First-principles data

Crystal, Symmetry, System, Functional, Remark, Calculated band gap Eg [eV], lab value
Ir3Ni4, Imm2, -, HSE06, -, 0.00, -
TiNi3Al5, Imm2, -, WC, -, 0.00, -
Hf₂N₂O, C2/m, -, LDA, -, 1.88, -
Ba2Li2STeF2, P4mm, -, HSE06, -, 3.49, -
bcc sulfur hexafluoride, Im3̄m, at 6 GPa, LC-ωPBE, -, 15.52, -
rhombohedral double perovskite BiBa₂SbO₆, -, +1% biaxial strain in the (0001) plane, HSE06, -, 2.91, -
Cr₂B (dichromium boride), I4/mcm, -2% biaxial strain in the (001) plane, HSE06, -, 0.00, "unstrained Cr2B (tetragonal, I4/mcm): band gap 0 eV (metallic, no gap)"
CdSiO₃ (cadmium metasilicate), R3̄, on the lattice of ZnSiO3, HSE06, -, 5.48, "unstrained CdSiO3 (P21/c): band gap 5.1 eV (powder, 10 K, synchrotron UV-VUV luminescence excitation edge)"
SrHSeBr, Cmc21, on the lattice of BaHSeBr, r2SCANh, -, 4.09, -
Zr5S4Se6, C2/m, -, HSE06+D3(BJ), -, 1.22, -
Eu2AuZn2Sb3, P63/mmc, at 0.5 GPa, HSE06, -, 0.00, -
ZnTl₂F₄, I4/mmm, -, HSE06, -, 4.91, -
In₂Si₂O₇ (indium disilicate), C2/m, at 10 GPa, HSE06, -, 5.06, -
cubic VBaO₃, -, "+3% uniaxial strain along [111], other dimensions held", PBEsol, -, 0.00, -
C7H9N, C2/c, at 6 GPa, PBEsol+D3, -, 3.03, -
RbKCs₂Te₆, Cm, -, HSE06, -, 1.31, -
Ni₃Cr₃Ca₂SrP₆, F222, -, HSE06, -, 0.00, -
CoAu₇, Fm3̄m, -, HSE03, not the ground state, 0.00, -
ZnMgS₂, Pm, -, HSE06, -, 3.79, -
SnP, P-3m1, -, r2SCAN+D3(BJ), -, 0.00, -
Cu₈V, I4/mmm, on the lattice of VRh8, PBEsol, -, 0.00, -
InSb₃S₂Te₄, Pm, "+2% biaxial strain in the (001) plane, other dimensions held", r2SCAN50, -, 2.18, -
Ga₄HgAs₄Se, R3m, +2.4% uniaxial strain along [1-100], HSE06, -, 0.83, -
PtTa₂Si₂, Immm, -, HSE06, -, 0.00, -